PbGeSe₂ (P4/nmm, #129)
functional: PET-MAD-S 1.6 (machine-learned potential)
formation energy per atom: -0.38 eV per atom

Ca3In2O6 (I4/mmm)
functional: vdW-DF2
harmonic mean of the directional hole effective masses: 1.030 m₀

SrMgZnAl (F4̄3m, #216), at 1.5 GPa
functional: MACE-MPA-0 (machine-learned potential)
mean atomic volume: 22.7 Å³/atom

SbRh₃ (Pm3̄m, #221)
functional: DFT-HSE06
density of states within about 0.2 eV of the Fermi energy: 0.257 states/eV per atom
avg. Fermi velocity v_F: 4.877 10⁵ m/s

Cd2Hg3STe4 (Cm), -1.6% uniaxial strain along [010]
functional: PBEsol0+SOC
calculated band gap E_g: 0.69 eV

CsAcF₄ (P4/mmm, #123), +2% uniaxial strain along [001]
functional: HSEsol
calculated direct band gap: 8.113 eV

BaGa₂O₄ (P2₁, #4)
functional: SevenNet-0+D3(BJ) (machine-learned potential)
modulus of rigidity (Hill average): 31.80 GPa
modulus of elasticity (Hill average): 83.08 GPa
polycrystalline Poisson's ratio ν (Hill average): 0.306
longitudinal wave velocity of the polycrystalline aggregate: 4.746 km/s
polycrystalline shear wave velocity: 2.509 km/s
Debye temperature Θ_D from the average sound velocity: 331.4 K

In₃AlN₂SbP (Cm, #8)
functional: DFT-HSE06
mean atomic volume: 20.6 Å³/atom

ZrSiO₄ (I4̄, #82), on the lattice of TiSiO4
functional: HSE06+BSE
exciton binding energy (lowest direct state): 1.613 eV
E_X (lowest bright state): 5.053 eV
refractive index n at 589 nm with electron-hole interaction: 1.660
measured: unstrained ZrSiO4 (zircon): refractive index = 1.923 (at 589 nm, birefringent)

TaRh₇ (Fm3̄m, #225)
functional: DFT-PBEsol
formation energy per atom: -0.28 eV per atom

CaYSbS (R3m, #160)
functional: DFT-HSE06
remark: doubtful
calculated band gap E_g: 0.20 eV

BaLaZn₃In (P3m1, #156)
functional: HSE12
density of states within about 0.4 eV of the Fermi energy: 0.507 states/eV per atom
modulus of rigidity (Hill average): 18.04 GPa
modulus of elasticity (Hill average): 46.93 GPa
highest Gamma-point phonon wavenumber of the calculated cell: 164.6 cm-1
polycrystalline Poisson's ratio ν (Hill average): 0.301
longitudinal wave velocity of the polycrystalline aggregate: 3.299 km/s

NbPdGa (P6₃/mmc, #194)
functional: DFT-r2SCAN
density of states within about 0.2 eV of the Fermi energy: 0.554 states/eV per atom
orientationally averaged unscreened plasma frequency: 5.102 eV
unscreened plasma energy in the basal plane: 3.506 eV
Drude plasma energy ħω_p along the c axis: 7.316 eV
(ρλ)_avg over directions: 10.30 10⁻¹⁶ Ω m²
ab-plane ρ × λ: 18.56 10⁻¹⁶ Ω m²

FrCs4HBr4 (I4/m), +3% uniaxial strain along [100]
functional: PET-MAD-S 1.6 (machine-learned potential)
remark: without LO-TO splitting
highest Γ-point phonon frequency: 392 cm-1

L10 FePt (P4/mmm, #123)
functional: SCAN
net magnetization: 1.77 μB per atom
measured: net moment = 1.7 μB/atom

Al₂S₂Se (Imm2, #44)
functional: mBJ
harmonic mean of the directional hole effective masses: 0.893 m₀

B2 YZn (Pm-3m), at 1 GPa
functional: DFT-r2SCAN
density of states within about 0.2 eV of the Fermi energy: 0.921 states/eV per atom
avg. Fermi velocity v_F: 3.719 10⁵ m/s

Bi₂InTeSe₃Cl (Cm, #8)
functional: DFT-HSE06
calculated band gap E_g: 1.57 eV

MgSO₄ (F4̄3m, #216)
functional: HSE06+BSE
exciton binding energy (lowest direct state): 1.982 eV
refractive index n at 589 nm with electron-hole interaction: 1.440
measured: MgSO4 (orthorhombic): refractive index = 1.56 (at 589 nm, 298 K)

Au3Zn (P63/mmc)
functional: MACE-MPA-0 (machine-learned potential)
mean atomic volume: 17.2 Å³/atom
measured: Au3Zn (Cmce): volume = 16.26 Å³/atom (diffraction)

LaBiGa2O6 (R3)
functional: SevenNet-l3i5 (machine-learned potential)
formation energy per atom: -2.08 eV per atom

Nb₅Mn (P4/mmm, #123)
functional: r2SCAN+rVV10
mean atomic volume: 16.6 Å³/atom

ZrPt₆Si₄ (P6̄m2, #187)
functional: DFT-r2SCAN
density: 13.58 g/cm3
average nearest-neighbour interatomic distance: 2.447 angstrom
length of lattice vector a: 7.174 angstrom
c-axis lattice parameter: 3.770 angstrom
Pt-site bond distance averaged over the first neighbor shell: 2.671 angstrom

Mg₂InAl₃O₈ (R3̄m, #166)
functional: PET-OMat-S (machine-learned potential)
elastic modulus C44: 47.94 GPa
polycrystalline Poisson's ratio ν (Hill average): 0.319
longitudinal wave velocity of the polycrystalline aggregate: 7.763 km/s
polycrystalline shear wave velocity: 4.006 km/s
Debye temperature Θ_D from the average sound velocity: 607.5 K

TaNbAsP (Pmm2, #25)
functional: vdW-DF3-opt1
density of states within about 0.2 eV of the Fermi energy: 0.098 states/eV per atom

hexagonal CrSi₂
functional: DFT (LDA)
mean atomic volume: 11.5 Å³/atom
measured: volume = 12.02 Å³/atom (diffraction)

MnRu₃Ga₂ (P3̄m1, #164), on the lattice of MnNi3Ga2
functional: DFT-PBEsol
net magnetization: 0.39 μB per atom

Zn₄SSe₂Te (I4̄2m, #121), -3% uniaxial strain along [001]
functional: DFT-r2SCAN
lowest optical-branch frequency at the BZ center (negative for an imaginary mode): 70.57 cm-1
mean electronic dielectric constant ε_∞: 6.598
n_avg (long-wavelength limit, mean over directions): 2.569

In₄P₂AsSb (P4̄m2, #115)
functional: DFT-PBEsol
lowest optical-branch frequency at the BZ center (negative for an imaginary mode): 38.77 cm-1
mean phonon thermal conductivity κ_ph at a temperature of 300 K: 12.43 W/m·K
lattice thermal conductivity perpendicular to the c axis at 300 K: 13.91 W/m·K
c-axis component of the lattice thermal conductivity tensor at 300 K: 9.472 W/m·K
lattice thermal conductivity (κ_xx + κ_yy + κ_zz)/3 at 300 K with one isotope per element: 12.47 W/m·K

MoPt₆Zn (P4/mmm, #123)
functional: DFT-PBEsol
density of states within about 0.2 eV of the Fermi energy: 0.670 states/eV per atom
modulus of rigidity (Hill average): 105.7 GPa
modulus of elasticity (Hill average): 280.2 GPa
elastic modulus C11: 377.9 GPa
elastic modulus C12: 212.4 GPa
elastic modulus C13: 214.6 GPa

VIr₅ (P4/mmm, #123)
functional: DFT-r2SCAN
mean atomic volume: 14.0 Å³/atom

PbCdSn₂Te₂Se₂ (Pmmm, #47)
functional: PET-MAD-S 1.6 (machine-learned potential)
highest Gamma-point phonon wavenumber of the calculated cell: 136.1 cm-1